Simulation summary

rigid-ion Morse (force field) gives Sn₂GeSiO₈ in Pm an average volume per atom of 10.4 Å^3/atom.
PET-OMat-S (machine-learned potential) gives the iron mercury antimonide FeHgSb₂ in P3̄m1 an average volume per atom of 22.3 Å^3/atom.
PBE predicts that Cd₂ZnHgSe₂Te₂ in Pm (1/1 SL) has an average volume per atom of 31.4 Å^3/atom.
MS2 predicts that In₂GaP₂As in Imm2 has an average volume per atom of 24.7 Å^3/atom.
r²SCAN gives AgCu3Ni2Sn2 in Pmm2 an average volume per atom of 14.3 Å^3/atom.
PET-OMAD-S (machine-learned potential) gives ordered Al₀.₅Ga₀.₅N in P4̄m2 (2/2 SL) an average volume per atom of 10.9 Å^3/atom.
PET-OMat-S (machine-learned potential) predicts that CsSnIClBr in Pmmm (1 + 1 superlattice) has an average volume per atom of 42.1 Å^3/atom.
LDA gives MoWGe₂Si₂ in P4mm (1/1 SL) an average volume per atom of 13.9 Å^3/atom.
rigid-ion Morse (force field) gives cubic SrSnO3 in Pm-3m an average volume per atom of 13.5 Å^3/atom. In the lab, SrSnO3 (Pnma) shows a volume of 13.13 Å³/atom (diffraction).
MACE-MPA-0 (machine-learned potential) gives ordered Cd₀.₅Zn₀.₅Se in P4̄m2 an average volume per atom of 26.8 Å^3/atom.
PET-OMat-S (machine-learned potential) predicts that Cd2STe in P3m1 has an average volume per atom of 31.0 Å^3/atom.
PBEsol predicts that In₂Ga₂P₂BiSb in P3m1 (2/2 SL) has an average volume per atom of 27.5 Å^3/atom.
WC gives ordered Cd₀.₂₅Mg₀.₇₅S in Cm an average volume per atom of 23.6 Å^3/atom.
PBEsol predicts that In2AlGaO6 in P-6m2 (1 + 1 superlattice) has an average volume per atom of 11.3 Å^3/atom.
PET-MAD-S 1.6 (machine-learned potential) gives Ga3AlSb2As2 in Pmm2 (2 + 2 superlattice) an average volume per atom of 25.8 Å^3/atom.
EAM (force field) predicts that FePtPdNi intermetallic in Pmmm has an average volume per atom of 12.9 Å^3/atom.